{"formula": "Ga3AsSb2", "sg": "Imm2", "case": "-0.5% uniaxial strain along [010]", "xc": "PBE", "strain energy [meV/atom]": 0.191, "uniaxial stress σ (positive in tension) [GPa]": -0.425}
{"formula": "Hg4As2S", "sg": "P4/mmm", "xc": "PBE", "atomic volume [Å3/atom]": 26}
{"formula": "gold gallium telluride AuGaTe2", "sg": "P4/mmm", "case": "P4/mmm order with 50% unlike pairs", "xc": "SevenNet-l3i5 (machine-learned potential)", "formation enthalpy [eV per atom]": -0.1}
{"formula": "ruthenium nickel silicide RuNiSi2", "sg": "Pmn21", "xc": "PET-OMat-S (machine-learned potential)", "lowest Γ-point phonon frequency excluding acoustic modes (imaginary reported as negative) [cm^-1]": 123.5}
{"formula": "double perovskite Ba2ScNbO6", "sg": "Fm-3m", "xc": "PBE", "direction-averaged optical dielectric constant": 5.181, "n_avg (long-wavelength limit, mean over directions)": 2.276, "birefringence (n_e − n_o)": 0.000}
{"formula": "Ti", "sg": "Fm-3m", "xc": "PBE", "elastic stiffness c44 [GPa]": 57.17, "Poisson's ratio from the Hill-averaged bulk and shear moduli": 0.357, "polycrystalline longitudinal sound velocity [km s⁻¹]": 5.856, "transverse elastic wave velocity in the polycrystal [km s⁻¹]": 2.759, "Debye temperature Θ_D from the average sound velocity [K]": 356.7, "experiment": "Ti (P63/mmc): Poisson's ratio = 0.34 (>99% pure), longitudinal speed of sound = 6100 m/s (typical value), transverse speed of sound = 3.125 km/s (polycrystal, 295 K); Ti (phase not stated): Debye temperature = 420 K (mostly from low-temperature calorimetry)"}
{"formula": "MgCdZn2Se4", "sg": "Cm", "xc": "HSE06@PBE", "computed smallest direct gap [eV]": 2.256}
{"formula": "ordered Ge0.5Si0.5C", "sg": "P-6m2", "case": "-1% uniaxial strain along [0001]", "xc": "vdW-DF-cx", "conduction-band effective mass [m_e]": 0.37}
{"formula": "ordered Cd0.25Hg0.25Zn0.5S", "sg": "P3m1", "case": "P3m1 order with 30% unlike pairs", "xc": "r2SCAN", "density [g/cm³]": 5.267, "mean nearest-neighbour distance [angstrom]": 2.398, "unit-cell parameter a [angstrom]": 3.970, "length of lattice vector c [angstrom]": 26.43}
{"formula": "wurtzite MgS", "sg": "P63mc", "case": "started as Cmc21", "xc": "PBEsol", "atomic volume [Å3/atom]": 23, "experiment": "MgS (Fm-3m): volume = 17.61 Å³/atom (diffraction)"}
{"formula": "sodium lanthanum sulfide NaLaS2", "sg": "R-3m", "xc": "PBEsol", "atomic volume [Å3/atom]": 25}
{"formula": "Zn3P2O8", "sg": "C2/c", "case": "+2.4% uniaxial strain along [001], other dimensions held", "xc": "MACE-MPA-0 (machine-learned potential)", "strain energy [meV/atom]": 1.378, "uniaxial stress σ (positive in tension) [GPa]": 1.375}